Computed values

Compound, Symmetry, Functional, Volume [Å³ per atom], measured
Ca2AgAuTi4O12, No. 137, r2SCAN, 11.1, -
GaN3, I4/mcm, HSE06, 15.3, -
Ti2Nb2Te, P4/nmm, r2SCAN+rVV10, 19.8, -
LiAlSi2C3, No. 36, r2SCAN, 10.0, -
AuIn4Te2, No. 164, r2SCAN+rVV10, 29.9, -
NaPb2IO6, No. 225, r2SCAN, 13.6, -
Hf3TaC2N2, R-3m, r2SCAN, 11.7, -
delafossite CuFeO2, R-3m, r2SCAN+U, 11.5, volume 11.41 Å³/atom (diffraction)